{"formula": "PbCuAsS3", "sg": "Pmn21", "observed": "volume 22.49 Å³/atom (diffraction)", "xc": "revPBE", "average volume per atom [Å³ per atom]": 25.2}